{"compound": "Ge11Si3", "space_group": "Cm", "method": "r2SCAN meta-GGA", "hole effective mass (harmonic mean over directions) [m₀]": 0.106}
{"compound": "TaWTiN3", "space_group": "Cm", "system": "+1% uniaxial deformation along [010]", "method": "CHGNet 0.3.0 (machine-learned potential)", "E_strain [meV atom⁻¹]": 0.631, "longitudinal stress in uniaxial tension (+) or compression (−) [GPa]": 1.879}
{"compound": "wolfram", "space_group": "P63/mmc", "method": "PW91", "V/N [Å^3/atom]": 16, "measured": "W (Im-3m): volume 15.85 Å³/atom (diffraction)"}
{"compound": "GaB2N2P", "space_group": "Cm", "method": "DFT (PBEsol)", "formation energy from the elements [eV per atom]": -0.4}
{"compound": "Ga2AlN2Sb", "space_group": "Imm2", "method": "DFT (PBE)", "V/N [Å^3/atom]": 18}
{"compound": "ScVSe2Te2", "space_group": "P-6m2", "method": "rSCAN", "net spin moment [μ_B/atom]": 0.2}
{"compound": "C15 MgZn2", "method": "DFT (PBEsol)", "V/N [Å^3/atom]": 16, "measured": "MgZn2 (P63/mmc): volume 16.23 Å³/atom (diffraction)"}
{"compound": "ordered Ga0.875Al0.125Bi", "space_group": "P-4m2", "method": "PBE+D3", "remark": "doubtful", "mean density of states in a window of roughly ±0.4 eV centred on E_F [states/eV per atom]": 0.098}
{"compound": "Hf2SiN4", "space_group": "Cc", "method": "GLLB-SC", "hole effective mass (harmonic mean over directions) [m₀]": 2.238}
{"compound": "Bi2SSeTe", "space_group": "P21/m", "method": "PBE+D3(BJ)", "V/N [Å^3/atom]": 29}
{"compound": "ZrSn2S6", "system": "sheet", "method": "DFT (PBEsol)", "VBM depth below vacuum [eV]": 6.6}
{"compound": "ZrNbAg2", "space_group": "Amm2", "method": "PET-OMat-S (machine-learned potential)", "frequency of the lowest Γ-point optical mode (negative values denote imaginary frequencies) [cm⁻¹]": 55.42}
{"compound": "LaYHf2O7", "space_group": "Imma", "method": "PBE0@PBE", "calculated E_g [eV]": 6.2}
{"compound": "SrHfBi2Sb2", "space_group": "Aem2", "system": "+3% biaxial strain parallel to (100)", "method": "DFT (PBEsol)", "calculated E_g [eV]": 0.0}
{"compound": "MnFe2", "space_group": "Fmmm", "method": "PET-OMat-S (machine-learned potential)", "G_VRH [GPa]": 78.76, "Hill Young's modulus E_H [GPa]": 204.4, "Poisson's ratio (Voigt–Reuss–Hill average)": 0.298, "v_L (polycrystal) [km s⁻¹]": 5.770, "transverse sound velocity v_t of the polycrystalline aggregate [km s⁻¹]": 3.097, "Debye temperature derived from elastic moduli [K]": 459.8}
{"compound": "sodium yttrium tetrafluoride", "space_group": "R-3m", "method": "DFT (PBE)", "remark": "doubtful", "hole effective mass (harmonic mean over directions) [m₀]": 2.185}
{"compound": "PbSi5C3Ge3", "space_group": "P3m1", "method": "GFN1-xTB (tight binding)", "V/N [Å^3/atom]": 18}
{"compound": "elemental ruthenium", "method": "DFT (PBEsol)", "mean carrier speed at the Fermi energy [10⁵ m/s]": 7.008}
{"compound": "Ti4CN", "space_group": "I-4m2", "system": "+2% uniaxial strain along [100]", "method": "PET-MAD-S 1.6 (machine-learned potential)", "V/N [Å^3/atom]": 13}
{"compound": "GeHf2N4", "space_group": "Pm", "method": "SevenNet-0 (machine-learned potential)", "frequency of the lowest Γ-point optical mode (negative values denote imaginary frequencies) [cm⁻¹]": 59.82}
{"compound": "Zr2Nb3N5", "space_group": "R-3m", "method": "PET-MAD-S 1.6 (machine-learned potential)", "elastic tensor component C44 [GPa]": 160.3, "Poisson's ratio (Voigt–Reuss–Hill average)": 0.321, "v_L (polycrystal) [km s⁻¹]": 6.791, "transverse sound velocity v_t of the polycrystalline aggregate [km s⁻¹]": 3.491, "Debye temperature derived from elastic moduli [K]": 518.1}
{"compound": "KZnCO3F", "space_group": "P-6m2", "method": "HSE06@PBE", "calculated min. direct gap [eV]": 3.169}
{"compound": "K2Na3F5", "space_group": "I4/mmm", "method": "DFT (PBEsol)", "static dielectric constant": 12}
{"compound": "L12 YIn3", "method": "SCAN", "V/N [Å^3/atom]": 24, "measured": "volume 24.33 Å³/atom (diffraction)"}